DFT results

At the DFT (LDA) level, Sc₂TeS in P6₃/mmc, hexagonal (-1.2% biaxial strain parallel to (0001)) shows a volume of 19.3 Å³/atom.

According to PET-MAD-S 1.6 (machine-learned potential), LaScIr in P4/nmm, tetragonal (remark: doubtful: it relaxed to a cell whose proportions differ from the given one's by over 8%) has a volume of 23.6 Å³/atom.

According to DFT (LDA), skutterudite CoSb₃ (at 0.5 GPa) has a volume of 22.4 Å³/atom. As measured, CoSb3 (Im-3) at ambient pressure has a volume of 23.69 Å³/atom (diffraction).

At the DFT-r2SCAN level, ZrAuZn₄ in P6/mmm, hexagonal shows a volume of 16.0 Å³/atom.

According to DFT-r2SCAN, ScInGaN₃ in P3m1, trigonal (uniaxial strain ε = +0.75% along [0001]) has a volume of 11.2 Å³/atom.

According to PET-OMAD-S+D3(BJ) (machine-learned potential), Cs₂LiAlCl₆ in Fm-3m, cubic (+0.75% biaxial strain parallel to (111)) has a volume of 23.7 Å³/atom.

At the DFT-r2SCAN level, BaSr2NiO4 in C2/c shows a volume of 16.5 Å³/atom.

According to MACE-MPA-0 (machine-learned potential), CdRhNiSn in F-43m, cubic has a volume of 16.2 Å³/atom.

At the DFT-PBEsol level, CuNb₂Sb₃ in P-4m2, tetragonal shows a volume of 19.3 Å³/atom.

According to PET-OMAD-S (machine-learned potential), cinnabar-type HgSe has a volume of 25.3 Å³/atom. When HgSe (F-43m) is measured, the volume is 28.15 Å³/atom (diffraction).

At the DFT-r2SCAN level, W₂Al₂S₅O₃ in Imm2, orthorhombic shows a volume of 15.4 Å³/atom.

At the PET-OMat-S (machine-learned potential) level, MnSnN₂ in I-42d, tetragonal (remark: not the ground state) shows a volume of 14.5 Å³/atom.